Simulation summary

HSE06 predicts that Ru2Rh (R32) has an electronic density of states near the Fermi level (within about 0.2 eV) of 0.637 states/eV per atom.
PET-MAD-S 1.6 (machine-learned potential) gives C40 tungsten disilicide (ε_[11-20] = +0.8%, uniaxial) (remark: without LO-TO splitting) a maximum zone-center phonon frequency (no LO-TO splitting) of 431 cm^-1. As measured, WSi2 (I4/mmm) has a highest zone-centre phonon of 450 cm⁻¹ (film, Raman scattering).
r²SCAN predicts that Mo3Ru (No. 123) (with the lattice vectors of Ta3Ru) has an electronic density of states near the Fermi level (within about 0.2 eV) of 1.255 states/eV per atom and a mean Fermi speed of 3.235 10⁵ m/s.
r²SCAN gives SnGeO4 (No. 65) a theoretical density of 6.593 g/cm3, an average distance from each atom to its closest neighbor of 1.924 angstrom, a length of lattice vector a of 6.437 angstrom, a lattice parameter b of 6.551 angstrom, a cell length c of 3.050 angstrom and a mean bond length between the Sn site and its 6 nearest neighbours of 2.046 angstrom.
PBEsol+SOC predicts that CsH2N (No. 8) (-1% isotropic strain within the (100) plane) has a computed Eg of 1.8 eV.
r2SCAN+rVV10 predicts that HfPbS3Te (No. 156) has a lowest q = 0 optical phonon frequency ν_opt (minus sign if imaginary) of 13.13 cm^-1.
r²SCAN gives In2Al5P3Bi4 (No. 160) (with the lattice vectors of In2Al5P3Sb4) a lowest q = 0 optical phonon frequency ν_opt (minus sign if imaginary) of 12.73 cm^-1.
r²SCAN gives La2SeO5 (No. 39) (under 2 GPa) a distance from oxygen to the furthest atom in its first coordination sphere of 2.376 angstrom and a volumetric strain of -3.052 %.
PBEsol gives CdZnSnSe4 (No. 82) (+1% isotropic strain within the (001) plane) (remark: doubtful) a static εr of 12.
BLYP gives YRu2Cu2C (No. 123) (remark: doubtful: it includes the strain energy of another functional's geometry) an enthalpy of formation of -0.1 eV atom⁻¹.
SevenNet-0 (machine-learned potential) predicts that Sn2GeSi (No. 25) (ε_[010] = -0.75%, uniaxial) (remark: doubtful: it relaxed to a cell whose proportions differ from the given one's by over 8%) has an E_strained − E_unstrained of 0.209 meV atom⁻¹ and a σ_uniaxial (tensile > 0) of -0.314 GPa.
HISS predicts that Sr2NiCuSb2 (No. 187) (remark: without LO-TO splitting) has a maximum zone-center phonon frequency (no LO-TO splitting) of 206 cm^-1.
optB88-vdW gives double perovskite NaLa2TaO6 (ε_[100] = +2%, uniaxial) a computed Eg (direct) of 4.122 eV.
GFN1-xTB (tight binding) gives cubic gallium(III) nitride (ε_[111] = +2.25%, uniaxial) a volume of 13 Å^3/atom. As measured, unstrained GaN (P63mc) has a volume of 11.52 Å³/atom (diffraction).
PBEsol predicts that Co2NiRu5 (No. 139) has a bulk modulus B0 of 302 GPa.
PBEsol gives FrAu3S2 (No. 164) a static εr of 9.